Simulation summary

Formula	Space group	System	Functional	Remark	Result	lab value
BaCO3 (barium carbonate)	Imm2, No. 44	-	PBEsol	without LO-TO splitting	highest zone-center phonon 1423 cm⁻¹	BaCO3 (Pnma): highest zone-centre phonon 1520 cm⁻¹ (unpolarised Raman)
NaGeSb	P63mc	+2% biaxial strain in the (0001) plane	HSE06	-	volume 28.7 Å³ per atom	-
cubic perovskite strontium metasilicate	-	-2.4% strain applied along the [110] axis	PBEsol	-	volume 9.7 Å³ per atom	unstrained SrSiO3 (C2/c): volume 14.87 Å³/atom (293 K, diffraction)
VAlGaInAs4	Pm, No. 6	+2.4% strain applied along the [100] axis	r2SCAN	-	largest spin moment on one atom 1.934 μB; energy relative to the unstrained cell 3.699 meV/atom; uniaxial stress, positive in tension 2.050 GPa	-